{"compound": "Y₂O₂Se (yttrium oxyselenide)", "space_group": "P-3m1", "system": "uniaxial [0001] strain of +2%", "method": "HSE06@PBE", "computed minimum direct band gap [eV]": 3.200}
{"compound": "Ca₂Mg₄AsBi₃", "space_group": "Cm", "system": "uniaxial [001] strain of +2.4%", "method": "MACE-MPA-0 (machine-learned potential)", "average volume per atom [A^3/atom]": 29.2}
{"compound": "Ga₄InP₃Sb₂", "space_group": "Cm", "method": "DFT-PBE", "heat of formation [eV/atom]": -0.24}
{"compound": "ordered W₀.₅Mo₀.₅B₂", "space_group": "P6₃mc", "method": "MACE-MPA-0 (machine-learned potential)", "configurational energy relative to the ordered P-3m1 structure containing 14% unlike pairs [meV/atom]": 3.259}
{"compound": "RePb₂LiO₆", "space_group": "Fm-3m", "method": "DFT-PBEsol", "computed minimum direct band gap [eV]": 1.385}
{"compound": "TiZrSnSrO₆", "space_group": "F-43m", "method": "DFT-PBE", "average volume per atom [A^3/atom]": 13.3}
{"compound": "Ge₂SbGaTe₅", "space_group": "P3m1", "system": "(0001)-plane biaxial strain: +1%", "method": "rev-vdW-DF2", "cell length a [Å]": 4.237, "unit-cell parameter c [Å]": 16.52, "density [g/cc]": 6.303, "mean nearest-neighbour (NN) spacing [Å]": 2.937, "minimum distance from Ga to its nearest neighbors [Å]": 2.800, "distance from Ga to its farthest first-shell neighbor [Å]": 3.098}
{"compound": "Zn₃Hg₂MgSe₆", "space_group": "P31m", "method": "DFT-HSE06", "computed band gap E_g [eV]": 1.70}
{"compound": "Hg₅CdTe₆", "space_group": "C2", "method": "MACE-MPA-0 (machine-learned potential)", "heat of formation [eV/atom]": -0.17}
{"compound": "Cu₇LiO₄", "space_group": "C2/m", "method": "DFT-PBEsol", "average volume per atom [A^3/atom]": 12.5}
{"compound": "ilmenite cadmium metastannate", "space_group": "R-3", "method": "DFT-PBEsol", "density [g/cc]": 7.097, "mean nearest-neighbour (NN) spacing [Å]": 2.095, "cell length a [Å]": 5.493, "unit-cell parameter c [Å]": 14.99, "⟨d_NN⟩ (Cd site, 6-fold coordination) [Å]": 2.344, "expt.": "a = 5.453, c = 14.96 Å (ilmenite, 298 K); CdSnO3 (perovskite type, Pnma): density 7.615 g/cm³ (X-ray cell volume)"}
{"compound": "AuBr (gold(I) bromide)", "system": "nanosheet", "method": "HSEsol", "computed band gap E_g [eV]": 2.96}
{"compound": "ordered ScTe₀.₅Se₀.₅", "space_group": "P3m1", "method": "rVV10", "computed band gap E_g [eV]": 0.00}
{"compound": "NiCo₂Fe₂", "space_group": "C2/m", "system": "under 2.5 GPa", "method": "DFT-PBE", "cell length a [Å]": 8.252, "lattice parameter b [Å]": 2.483, "unit-cell parameter c [Å]": 6.128, "density [g/cc]": 8.606, "mean nearest-neighbour (NN) spacing [Å]": 2.459, "minimum distance from Ni to its nearest neighbors [Å]": 2.474}
{"compound": "SnGe₁₃", "space_group": "Cm", "system": "(010)-plane biaxial strain: -1%", "method": "GFN1-xTB (tight binding)", "average volume per atom [A^3/atom]": 24.6}
{"compound": "Ru₃PtGeSi₃", "space_group": "Pm", "method": "DFT-PBEsol", "average volume per atom [A^3/atom]": 13.9}
{"compound": "γ′-NiFe₃N", "method": "DFT-PBE", "magnetic moment per atom [μB per atom]": 1.48, "expt.": "saturation moment per atom 1.43 μB (powder)"}
{"compound": "InGaZnO₄ (IGZO)", "space_group": "R3m", "system": "(0001)-plane biaxial strain: +2.4%", "method": "PET-OMat-S (machine-learned potential)", "average volume per atom [A^3/atom]": 12.5}
{"compound": "SnSi5C6", "space_group": "P3m1", "method": "SevenNet-l3i5 (machine-learned potential)", "compression modulus [GPa]": 208}
{"compound": "Sn₂SiGeTe₈", "space_group": "Pmmm", "method": "DFT-PBEsol", "heat of formation [eV/atom]": 0.19}
{"compound": "Ga12P6BiSb4As", "space_group": "Cm", "system": "on the lattice of In12P6BiSb4As", "method": "DFT-PBEsol", "mean nearest-neighbour (NN) spacing [Å]": 2.579, "⟨d_NN⟩ (Ga site, 4-fold coordination) [Å]": 2.680}
{"compound": "AlGaIn₃P₅", "space_group": "Cm", "method": "SevenNet-l3i5 (machine-learned potential)", "lowest q = 0 optical phonon frequency ν_opt (minus sign if imaginary) [cm^-1]": 71.60}
{"compound": "ε-FeSi-type nickel monosilicide", "system": "+4.5% strain along [110], no Poisson relaxation", "method": "DFT-PBE", "mean nearest-neighbour (NN) spacing [Å]": 2.392, "minimum distance from Si to its nearest neighbors [Å]": 2.371, "distance from Si to its farthest first-shell neighbor [Å]": 2.511}
{"compound": "Hf₂SrBaO₆", "space_group": "R3m", "method": "HSEsol", "computed minimum direct band gap [eV]": 5.138}